DFT results

Calculations on a neutral S-on-Pb antisite (site 4 of 4) in Pb7SnS8 (P4/mmm) (32-atom cell, from the pure elements) with r2SCAN+rVV10 (remark: doubtful: the cell's symmetry or starting geometry may have kept it from a lower structure) yield a formation energy E_f of 4.0 eV.

Calculations on Re6Fe6Al3Ga (Fmm2, no. 42) with PBEsol+DMFT yield a largest lasting magnetic moment of any d shell in the paramagnetic regime of 2.152 μB and a maximum short-time (τ = 0) d-shell moment of 2.514 μB.

With HLE16, we obtain for a (11-20) slab of RbGeVCl6 (P312, no. 149) (film thickness 13.0 Å) an ionization potential of 7.6 eV.

Calculations on the (110) surface of MgZrPdCu (F-43m) (6.8 Å film) with r2SCAN yield an electron work function of 3.8 eV.

With MACE-MPA-0 (machine-learned potential), we obtain for a (101) slab of CaNi2Cu4 (I4/mmm, no. 139) (film thickness 7.6 Å) a surface energy of 1.4 J/m².

Calculations on a neutral Ca vacancy (next to 2 Ca and 6 In) in Ca4In3 (R-3) (28-atom cell, In-rich) with BLYP (remark: doubtful: it includes the strain energy of another functional's geometry) yield a formation energy E_f of -0.4 eV.

With PBEsol, we obtain for a (101) slab of Ta4VMn5 (P4/mmm, no. 123) (film thickness 5.9 Å) an electron work function of 4.1 eV.

Calculations on a v_Ga[0] center in LaGa3 (P63/mmc, no. 194) (24-atom supercell, Ga-rich conditions) with PBEsol yield a formation energy E_f of 1.6 eV.

With PBEsol, we obtain for Nb2Mo4IrAl (Pm) a DOS near EF (about ±0.4 eV) of 0.976 states/eV per atom.

Calculations on LT-TiPtGe with RS-DDH yield a theoretical widest band gap in the vicinity of the Fermi level of 1.260 eV and a theoretical HOMO-LUMO gap of 1.260 eV.

Calculations on RuPt4Pd3 (I4/mmm, no. 139) with HSE06 yield a theoretical bandgap energy of 0.0 eV.

With r2SCAN, we obtain for a Mo_Nb center (site 5 of 7) in Nb13Pd3 (Amm2, no. 38) (1 of 26 replaced) a DOS near EF (about ±0.4 eV) of 0.855 states/eV per atom.

With r2SCAN, we obtain for a Va_C[0] center (site 2 of 3) in Ti4VAl2C3 (R3m, no. 160) (simulation box of 40 atoms) a mean radial shift ⟨Δr⟩ of the defect's first neighbours (negative if inward) of 0.065 Å and a largest displacement of a host atom of 0.067 Å.

As measured, Ba2LuIrO6 (Fm-3m) has a = 8.284 Å (4 K, neutron powder diffraction). With r2SCAN, we obtain for Ba2LuIrO6 (Fm-3m) an a of 8.285 Å.

With HSE06, we obtain for Rb substituting for Cs in Cs2PdI2Cl4 (I4/mmm) (1 in 8) (remark: doubtful: it includes the strain energy of another functional's geometry) a ΔE_sub of 0.2 eV.

With OFR2, we obtain for a Sn_In center (site 2 of 3) in Ba2Zn3In4Ga (C222, no. 21) (1 of 12 replaced) a DOS near EF (about ±0.4 eV) of 0.375 states/eV per atom.